| Crystal | Space group | System | Functional | Remark | Calculated band gap [eV] | experimental value |
|---|---|---|---|---|---|---|
| TiAuZn | P-3m1 | on the lattice of TiRhZn | PBEsol | - | 0.00 | - |
| Zn3S2Te | R3m | - | HISS | - | 1.69 | - |
| Ca2CoPt3 | R-3m, #166 | - | HSE06 | not the ground state | 0.00 | - |
| InAl4Sb5 | I-4 | - | HSE06 | - | 1.72 | - |
| CdI2-type hafnium diselenide | - | uniaxial ε_[11-20] = -1.5%, ε_⊥ = 0 | LDA | - | 0.22 | HfSe2 (P-3m1): band gap = 1.13 eV (n-type) |
| BaAg2Br8 | I422, #97 | under uniaxial strain of +2% in the [110] direction | r2SCAN | doubtful: it relaxed to a cell whose proportions differ from the given one's by over 8% | 0.22 | - |
| CsKPH | P3m1, #156 | - | B1WC | - | 1.93 | - |
| ZnLa3O | Pm-3m | - | SG4 | - | 0.00 | - |
| In6Te3Se2S | P1, #1 | - | PBEsol+D3 | - | 0.61 | - |
| stannite Ag2CdGeSe4 | - | - | HSE06 | - | 0.85 | - |
| Zr3STe5 | P3m1, #156 | - | HSE06 | - | 0.00 | - |
| AlIn3S2Se4 | P1 | - | r2SCAN | - | 1.62 | - |
| Ga2S2Te | Cc, #9 | - | r2SCAN | - | 2.17 | - |
| Zr2BiAsSe2 | Cm, #8 | - | rSCAN | - | 0.00 | - |
| orthorhombic ZnSiN2 | Pna21 | +1% biaxial strain in the (001) plane | HSE06 | - | 4.71 | - |
| CoGeSTe | Cm, #8 | - | BLYP | - | 0.00 | - |
| AgAl | I41/amd, #141 | fixed AgIn cell | r2SCAN-L | - | 0.00 | - |
| Cd5ZnSSe5 | R3, #146 | +1% (0001) biaxial strain | PBEsol | - | 0.72 | - |
| CsRbCaClI3 | Imm2 | - | DD-r2SCANH | - | 6.55 | - |
| V3Mo5 | P4/mmm, #123 | -0.5% (001) biaxial strain | SG4 | - | 0.00 | - |
| Sc2AsPO6 | R3m | - | DSH | - | 6.45 | - |
| InGaS3 | Cmc21, #36 | -1.5% (010) biaxial strain | HSE12+SOC | - | 3.31 | unstrained InGaS3 (P61): band gap = 2.73 eV (imaging spectroscopic ellipsometry) |
| BaSrTi2O6 | Fm-3m | - | HSE06 | - | 3.30 | Ba0.5Sr0.5TiO3 (alloy, Pm-3m): optical gap = 3.96 eV (film) |
| Mg4Sc4ZnCu | Cmmm, #65 | - | HSE06 | - | 0.00 | - |